DFT results

When Ba2 Hf1 Se6 Zr1 in No. 225 is calculated with r2SCAN+rVV10 shifted to the HSE06 gap, the refractive index at long wavelengths is 3.13, the electronic permittivity is 9.77, the refractive index at 589 nm is 3.41, the onset of direct absorption at 1 per μm is 1.26 eV, the computed onset above band gap is 0.48 eV and the onset of direct absorption at 10 per μm is 1.71 eV.
We ran r2SCAN on Ni4 P2 Zr1 in No. 136 and found that its absorption of a small sphere in water (400 to 700 nm) is 18 μm²/μm³ and its absorption of a small sphere in water (700 to 1350 nm) is 6.3 μm²/μm³.
When Al2 Sn2 Sr1 in No. 139 is calculated with r2SCAN, the resistivity times mean free path along worst axis is 75.0 ×10⁻¹⁶ Ω m².
We ran r2SCAN+U on alluaudite NaFe3(PO4)3 and found that its largest spin moment within a sphere is 3.99 μB and its best other order less best altermagnet is -2.7 meV per magnetic atom.
When Fe14ZnGe in Cmmm is calculated with r2SCAN, the magnetic moment is 2.28 μB per atom.
When Cu3 O12 Pt4 in No. 204 is calculated with r2SCAN, the volume is 10.7 Å³ per atom.
We ran r2SCAN on Ag1 Sc3 Zn8 in No. 156 and found that its electrons per atom (filled shells, Sc 3d) is 2.2, its band centre from the Fermi level (filled shells, Sc 3d) is -1.69 eV, its electrons per atom (filled shells, Ag 4d) is 9.8, its band centre from the Fermi level (filled shells, Ag 4d) is -5.18 eV, its electrons per atom (filled shells, Zn 3d) is 10 and its band centre from the Fermi level (filled shells, Zn 3d) is -7.64 eV.
We ran r2SCAN on orthorhombic potassium rhodanide and found that its electron mass (along b) is 0.73 m_e, its electron mass (along a) is 0.88 m_e and its electron mass (along c) is 1.7 m_e.
When chalcopyrite zinc tin nitride is calculated with r2SCAN, the elastic constant (C11) is 194 GPa, the elastic constant (C12) is 126 GPa, the elastic constant (C13) is 127 GPa, the elastic constant (C33) is 216 GPa, the elastic constant (C44) is 104 GPa and the elastic constant (C66) is 101 GPa.
When Ba3 O1 Si1 in No. 12 is calculated with HSE06, the computed band gap is 0.00 eV. Experimentally, Ba3 O1 Si1 (orthorhombic inverse perovskite, Pnma) has a band gap of 0.62 eV (ceramic, 300 K, diffuse reflectance).
When Rb3Cu2InF9 in C2/m is calculated with r2SCAN+U, the formation energy is -2.55 eV per atom.
When B2 Cd3 O8 Pt1 in No. 12 is calculated with r2SCAN, the mean Bader charge (Cd) is 1.39 e, the mean Bader charge (Pt) is 1.59 e, the mean Bader charge (B) is 2.41 e and the mean Bader charge (O) is -1.32 e.
When Cd1 Cs1 Sm1 Te3 in No. 63 is calculated with HSE06 (remark: 4f levels left out), the computed least direct gap is 2.23 eV, the computed band gap with spin-orbit coupling is 1.91 eV and the computed least direct gap with spin-orbit coupling is 1.99 eV.
When Ba1 Cl4 Li2 in No. 122 is calculated with r2SCAN+rVV10, the formation energy is -2.45 eV per atom.
When Cl5 Cs1 Li1 U1 in No. 15 is calculated with r2SCAN+U, the nearest neighbours (Li–Cl) is 2.41 Å, the nearest neighbours (U–Cl) is 2.76 Å and the nearest neighbours (Cs–Cl) is 3.38 Å.
We ran r2SCAN on wurtzite-stannite Li2CdGeS4 and found that its elastic constant (C44) is 15.3 GPa, its elastic constant (C55) is 16.4 GPa and its elastic constant (C66) is 15.4 GPa.